Simulation summary

crystal & space group & system & method & volume [Å³ per atom] & experiment \\
\hline
tetragonal sodium octafluoroprotactinate & I4/mmm & +2.4% uniaxial strain along [001] & SevenNet-l3i5 (machine-learned potential) & 14 & unstrained Na3PaF8 (I4/mmm): volume = 13.38 Å³/atom (100 K, diffraction) \\